DFT (PBEsol) gives AgBaGe2Mg (space group I-4m2) an average volume per atom of 22.9 Å3/atom. DFT (PBEsol) gives ordered PbSe0.5Te0.5 (space group Pmm2) an average volume per atom of 31.3 Å3/atom. DFT (PBEsol) predicts that ordered Hf0.5Ti0.5Ag5 (space group I4/mmm) has an average volume per atom of 16.9 Å3/atom. hybrid DFT (HSE06) predicts that NaO2Cl (space group C2/c) has an average volume per atom of 15.6 Å3/atom. PET-MAD-S 1.6 (machine-learned potential) predicts that AlBa2Sn3Zn4 (space group P-4m2) has an average volume per atom of 24.6 Å3/atom. hybrid DFT (HSE06) predicts that Co3O8Tl2 (space group C2/m) has an average volume per atom of 10.8 Å3/atom. DFT (r2SCAN) predicts that Br5ClRb2Sn (space group I4mm) has an average volume per atom of 33.8 Å3/atom. DFT (PBEsol) predicts that ordered Hf0.5Ti1.5Mn (space group P4/mmm) has an average volume per atom of 14.8 Å3/atom. r2SCAN+D3(BJ) predicts that S5TeW3 (space group Cm) has an average volume per atom of 19.4 Å3/atom. PET-OMat-S (machine-learned potential) gives Mo8W (space group I4/mmm) an average volume per atom of 15.8 Å3/atom. HISS gives GdPd2Si2 (space group Fmmm) an average volume per atom of 17.1 Å3/atom. DFT (r2SCAN) predicts that NaBH4 (space group P42/nmc) has an average volume per atom of 8.8 Å3/atom. DFT (r2SCAN) predicts that O10P2TaV (space group P4mm) has an average volume per atom of 11.6 Å3/atom. hybrid DFT (HSE06) predicts that ordered Cs0.5K0.5InF3 (space group R3) has an average volume per atom of 20.4 Å3/atom. PET-OMat-S (machine-learned potential) predicts that Rb2S4ScY (space group P-3m1) has an average volume per atom of 26.2 Å3/atom. DFT (PBEsol) gives SrCa2Zn8Ga (space group R-3m) an average volume per atom of 18.5 Å3/atom. MACE-MPA-0+D3(BJ) (machine-learned potential) gives GeI2La2 (space group P-3m1) an average volume per atom of 36.2 Å3/atom. Experimentally, it has a volume of 37.29 Å³/atom (diffraction). DFT (PBEsol) predicts that AsCuIn2S2 (space group I-4m2) has an average volume per atom of 23.1 Å3/atom. MACE-MPA-0 (machine-learned potential) gives Co2FeNi4Pd (space group Pmmm) an average volume per atom of 11.7 Å3/atom. hybrid DFT (HSE06) gives FeBi2F8 (space group C2/m) an average volume per atom of 14.9 Å3/atom. rVV10 gives ordered Hf0.75Ti0.25S0.75Se1.25 (space group Pm) an average volume per atom of 23.9 Å3/atom. MACE-MPA-0 (machine-learned potential) gives AlScTiZr (space group P4/nmm) an average volume per atom of 19.6 Å3/atom. PET-OMAD-S (machine-learned potential) predicts that Sr4In2Au6SnGe7 (space group I-42m) has an average volume per atom of 22.0 Å3/atom. r2SCAN+D3(BJ) gives Nb2PtS10Sn2 (space group Cm) an average volume per atom of 21.8 Å3/atom.